First-principles data

Experimentally, HgCr2S4 (Fd-3m) has a = 10.235 Å (spinel). We ran r2SCAN meta-GGA on spinel mercury chromium sulfide and found that its unit-cell parameter a is 10.295 Å.

In the lab, Mo (Im-3m) shows a C44 of 109.2 GPa (single crystal, 273 K). When cubic molybdenum in No. 229 is calculated with r2SCAN+rVV10, the C33 is 505 GPa, the C44 is 109 GPa and the C66 is 109 GPa.

Experimentally, Ba2BiInSe5 (Cmc21) has a volume of 30.29 Å³/atom (293 K, diffraction). When orthorhombic Ba2BiInSe5 in No. 36 is calculated with B3LYP, the cell volume per atom is 33 Å³/atom.

We ran vdW-DF3-opt2 on cubic perovskite potassium nickel trifluoride and found that its cell volume per atom is 13 Å³/atom.

In experiments on GaAs (F-43m), the bulk modulus is 75.5 GPa (zincblende, 300 K). When zinc-blende gallium arsenide is calculated with optB88-vdW, the bulk modulus B0 is 61 GPa.

We ran r2SCAN+D3 on Heusler Ru2TiSn in Fm-3m and found that its E_f is -0.7 eV per atom.

As measured, SrFe2As2 (I4/mmm) has a volume of 19.04 Å³/atom (diffraction). We ran MS2 on tetragonal Sr-122 in No. 139 and found that its cell volume per atom is 19 Å³/atom.

As measured, CaFeSi2O6 (C2/c) has a bulk modulus of 118 GPa (single crystal, single-crystal X-ray P-V data to 9.97 GPa). When monoclinic CaFeSi2O6 in No. 15 is calculated with r2SCANh, Reuss's bound, as under hydrostatic pressure, the bulk modulus B0 is 115 GPa.

As measured, RbC8 (Fddd) has a = 4.95, c = 22.78 Å (on the paper's own axes). We ran r2SCAN+D3 on stage-1 rubidium graphite and found that its unit-cell parameter a is 4.945 Å, its lattice parameter b is 8.565 Å and its c-axis lattice parameter is 22.397 Å.

When LaV2Al20 (Fd-3m) is measured, the volume is 16.99 Å³/atom (diffraction). We ran HSE06 hybrid DFT on cubic LaV2Al20 in No. 227 and found that its cell volume per atom is 17 Å³/atom.

Experiment gives RbF (Fm-3m) a band gap of 10.3 eV (NaCl structure). We ran DD-RSH-CAM with spin-orbit coupling on rock-salt rubidium fluoride (single point on the r2SCAN geometry) and found that its calculated bandgap is 11.8 eV.

Experimentally, ZnWO4 (P2/c) has a static permittivity of 16.6. When wolframite-type zinc tungstate is calculated with r2SCANh, the static dielectric constant is 17.

We ran PBE0 on D03 Fe3Ga in Fm-3m and found that its E_f is -0.1 eV per atom.

We ran vdW-DF-cx on Cs2CuCl4 in Pnma and found that its E_f is -1.5 eV per atom.

When CdSiP2 (I-42d) is measured, a = 5.68, c = 10.431 Å (chalcopyrite). When CdSiP2 in I-42d is calculated with r2SCAN meta-GGA, the unit-cell parameter a is 5.688 Å and the c-axis lattice parameter is 10.481 Å.

We ran vdW-DF2 on trigonal Mn2ZnAs2 in No. 164 (remark: it relaxed far from the starting structure; in its own antiferromagnetic order) and found that its net spin moment is 0.0 μ_B/atom.

Experiment gives ZnFe2O4 (Fd-3m) a bulk modulus of 182.4 GPa (from ultrasonic elastic constants of Li et al.). When spinel zinc ferrite in No. 227 is calculated with r2SCAN meta-GGA, the bulk modulus B0 is 183 GPa.

When monoclinic CsBa2SnS4Cl in No. 14 is calculated with r2SCAN meta-GGA, the atomization energy per atom is 4.18 eV per atom.

When Nb3Al (Pm-3n) is measured, the formation enthalpy is -77 kJ/mol, or -0.2 eV/atom (powder, 298 K, Knudsen effusion vapour pressure). When A15 Nb3Al in Pm-3n is calculated with PBE0, the E_f is -0.3 eV per atom.

When cubic perovskite cesium calcium chloride in No. 221 (geometry: r2SCAN-rVV10) is calculated with HSE06 with spin-orbit coupling, the calculated direct gap Eg^dir is 7.01 eV.

When BaMnF4 (Cmc21) is measured, a = 4.22, b = 15.1, c = 6 Å (255 K, diffraction, on the paper's own axes). We ran r2SCAN meta-GGA on BaMnF4 in Cmc21 and found that its unit-cell parameter a is 4.244 Å, its lattice parameter b is 15.047 Å and its c-axis lattice parameter is 5.956 Å.

When hexagonal Gd5Si3 in No. 193 is calculated with DFT (PBEsol), the spin magnetic moment of Gd is 7.14 Bohr magnetons.

Experiment gives Cs2MgGe3Se8 (P212121) a band gap of 2.04 eV (orthorhombic). When Cs2MgGe3Se8 in P212121 (on the r2SCAN+rVV10 structure) is calculated with HLE17, the calculated direct gap Eg^dir is 1.92 eV.

Experiment gives LiBr (Fm-3m) a shear modulus of 15.02 GPa (NaCl structure, polycrystal, 298 K, Voigt-Reuss-Hill average of single-crystal constants, from single-crystal elastic constants), a Young's modulus of 37.67 GPa (NaCl structure, polycrystal, 298 K, Voigt-Reuss-Hill average of single-crystal constants, from single-crystal elastic constants), a Poisson's ratio of 0.255 (NaCl structure, polycrystal, 298 K, Voigt-Reuss-Hill average of single-crystal constants, from single-crystal elastic constants), a C11 of 39.29 GPa (B1, single crystal, 298 K, adiabatic) and a C12 of 18.9 GPa (300 K). We ran DFT (PBE) on rock-salt LiBr in Fm-3m and found that its effective isotropic shear modulus μ is 16.1 GPa, its Young's modulus (isotropic average) is 39.9 GPa, its Poisson's ratio (polycrystalline average) is 0.242, its C11 is 42.2 GPa, its C12 is 17.6 GPa and its C13 is 17.6 GPa.